DFT results

compound & symmetry & case & theory & remark & computed band gap [eV] & measured \\
\hline
C10Cl8 & P2_1/c, #14 & - & DSH & - & 4.18 & - \\
ZrCoSi & Pnma & - & rev-vdW-DF2 & - & 0.00 & - \\
GaBP2 & P3m1, #156 & -0.8% biaxial strain in the (11-20) plane & M08-HX & - & 2.82 & - \\
LiBa2AuAs2 & P-6m2, #187 & - & PBEsol & - & 0.00 & - \\
HgI & P6_3mc, #186 & at 0.5 GPa & rev-vdW-DF2 & - & 0.00 & HgI (I4/mmm): band gap 2.37 eV (at 300 K, by optical absorption, on a single crystal) \\
Pb3Cd2Sn3S8 & Cm & - & B1WC & doubtful & 0.58 & - \\
USi3 & Pm-3m, #221 & +1.5% biaxial strain in the (001) plane & r2SCAN+rVV10 & - & 0.00 & unstrained USi3 (Pm-3m): band gap 0 eV (a metal, no gap) \\
Nb3W4Mo & I4/mmm, #139 & at 10 GPa & PBEsol & - & 0.00 & - \\